Simulation summary

Compound, Symmetry, measured, Functional, Remark, Result
PtSi, "Pmmn, #59", PtSi (Pnma): formation enthalpy = -120 kJ/mol (298.15 K), DFT-LDA, doubtful: it includes the strain energy of another functional's geometry, formation energy -0.60 eV per atom
BeGeTe4Tl2, "Fmm2, #42", -, GGA-PBEsol, -, volume 28.0 Å³ per atom
Mg2PdPt9, "P4/mmm, #123", -, HSE06 hybrid DFT, -, calculated band gap 0.00 eV
Al2GaLaZn, "I4mm, #107", -, r2SCAN-L, -, volume 19.8 Å³ per atom